| formula | space group | case | theory | remark | result | observed |
|---|---|---|---|---|---|---|
| Cu (copper) | Fm-3m, no. 225 | - | AM05 | - | average volume per atom 11.2 Å^3/atom | volume = 11.58 Å³/atom (diffraction) |
| Ta2MoCN2 | Amm2 | - | GGA-PBE | - | E_f -0.77 eV per atom | - |
| Pb2HfSnO6 | P4mm, no. 99 | biaxially strained by -1% in the (001) plane | GGA-PBEsol | - | cell parameter a 4.064 Å; cell parameter along the c axis 8.309 Å; ρ 9.773 g/cm^3; average nearest-neighbor distance 2.130 Å; min. Sn–1NN distance 2.000 Å; distance from Sn to its farthest first-shell neighbor 2.137 Å | - |
| monoclinic cobalt monogermanide | - | - | GGA-PBE | - | min. Co–1NN distance 2.375 Å; distance from Co to its farthest first-shell neighbor 2.713 Å | - |
| ScTi3C4 | Cmmm, no. 65 | - | AM05+U | - | electronic density of states near the Fermi level (within about 0.2 eV) 0.265 states/eV per atom | - |
| Cu3Ni | Pm-3m, no. 221 | - | PET-OMat-S (machine-learned potential) | - | average volume per atom 11.5 Å^3/atom | - |
| Ca2TiMnO6 | Fm-3m, no. 225 | with the lattice vectors of Sr2TiMnO6 | GGA-PBEsol | - | Voigt–Reuss–Hill shear modulus 97.34 GPa; Hill-averaged Young's modulus 242.4 GPa; C11 297.7 GPa; C12 89.04 GPa; C44 92.94 GPa; maximum spin magnetic moment on a single atom 2.600 μB | - |
| Nb2O5 (diniobium pentoxide) | P2/m, no. 10 | - | GGA-PBE | doubtful | electron effective mass m* 0.65 m0 | Nb2O5 (α): electron mass = 4 m_e (oxygen-deficient, n-type, Seebeck effect) |
| Ag2HgSiTe4 | I-42m | - | PET-OMAD-S (machine-learned potential) | - | C44 18.74 GPa; ν_VRH 0.357; isotropic aggregate V_P 3.148 km/s; transverse acoustic velocity v_T in polycrystalline form 1.484 km/s; elastic-constant Debye temperature T_D 158.6 K | - |
| VTaCSi | R3m | - | SevenNet-l3i5 (machine-learned potential) | - | average volume per atom 12.6 Å^3/atom | - |
| In5AlN6 | P3m1, no. 156 | - | GFN1-xTB (tight binding) | - | C44 23.98 GPa; ν_VRH 0.335; theoretical Vickers hardness (H_v, empirical model) 4.433 GPa; isotropic aggregate V_P 4.541 km/s; transverse acoustic velocity v_T in polycrystalline form 2.264 km/s; elastic-constant Debye temperature T_D 296.8 K | - |
| PbGeO2 | - | 2D form | GGA-PBE | - | electron affinity χ 2.20 eV | - |
| stannite-type Ag2FeSnS4 | - | - | GGA-PBE | - | average volume per atom 23.7 Å^3/atom | volume = 22.57 Å³/atom (diffraction) |
| Li2Co3NbO8 | R-3m, no. 166 | - | r2SCAN meta-GGA | - | calculated lowest direct band-gap energy E_dir 1.613 eV | - |
| CuAu-ordered copper indium selenide | - | biaxially strained by +2% in the (001) plane | GGA-PBEsol | - | strain energy per atom 3.473 meV per atom; average in-plane stress (tensile positive) 1.188 GPa | - |
| Hf2CS2 | I4/mmm, no. 139 | - | PBE+D3(BJ) | - | average volume per atom 19.7 Å^3/atom | - |
| SnGeSeS3 | P1 | - | GGA-PBEsol | - | E_f -0.32 eV per atom | - |
| Sc2In2GaN5 | R3m, no. 160 | biaxially strained by +1.5% in the (0001) plane | DFT-LDA | - | average volume per atom 11.4 Å^3/atom | - |
| Pb2ZrTiO6 | P4/mmm | - | BLYP | - | average volume per atom 14.2 Å^3/atom | - |
| W3SSe5 | - | sheet | GGA-PBE | doubtful | valence band maximum below the vacuum level 5.07 eV | - |
| MoSiC2 | P3m1, no. 156 | P3m1-ordered, unlike-pair fraction 25% | GGA-PBE | - | average volume per atom 11.6 Å^3/atom | - |
| Cr3NiO6 | R3, no. 146 | - | DFT-LDA | not the ground state; doubtful: it includes the strain energy of another functional's geometry | E_f -1.92 eV per atom | - |
| CdI2-type hafnium(IV) selenide | - | - | PBE+D3(BJ) | - | Voigt–Reuss–Hill shear modulus 27.06 GPa; Hill-averaged Young's modulus 65.16 GPa; C11 120.1 GPa; C12 23.51 GPa; C13 8.90 GPa | - |
| HfNb2VO8 | Cmmm, no. 65 | uniaxial [001] strain of +1.6% | r2SCAN meta-GGA | doubtful: the average over energy may be far from the value at the Fermi level itself, and can even change the other way | electronic density of states near the Fermi level (within about 0.4 eV) 0.200 states/eV per atom | - |
| LuNbSe4 | P-6m2, no. 187 | biaxially strained by -1% in the (0001) plane | PBE+D3(BJ) | - | average volume per atom 23.0 Å^3/atom | - |
| B2 NiAl | Pm-3m | at 4 GPa | PBE+D2 | - | electronic density of states near the Fermi level (within about 0.2 eV) 0.402 states/eV per atom; average v_F 7.492 10⁵ m/s | - |
| Be15Cr6Pd8 | I-42m, no. 121 | - | GGA-PBE | - | cell parameter a 7.700 Å; cell parameter along the c axis 10.99 Å | - |
| InAlN2 | P3m1 | on the lattice of GaAlN2 | GW (G₀W₀@LDA) | - | calculated lowest direct band-gap energy E_dir 2.858 eV | Al0.5In0.5N (alloy, wurtzite, P63mc): optical gap = 2.56 eV (film, sputtered on sapphire, degenerate n-type 10^20-10^21 cm-3, Burstein-Moss shifted) |
| 2H-gallium monoarsenide | - | with the lattice vectors of AlAs | DFT-LDA | - | lowest optical phonon frequency at Γ (imaginary shown as negative) 54.09 1/cm | - |
| In4NSb3 | P3m1, no. 156 | - | GGA-PBE | - | electronic density of states near the Fermi level (within about 0.2 eV) 0.208 states/eV per atom | - |
| MgCdZn2Te4 | Pm, no. 6 | - | GGA-PBEsol | - | directionally averaged hole effective mass (harmonic mean) 0.229 m0; Voigt–Reuss–Hill shear modulus 16.96 GPa; Hill-averaged Young's modulus 45.02 GPa; ν_VRH 0.327; isotropic aggregate V_P 3.549 km/s | - |
| VPd3 | I4/mmm | - | GGA-PBEsol | doubtful: it includes the strain energy of another functional's geometry | E_f -0.24 eV per atom | - |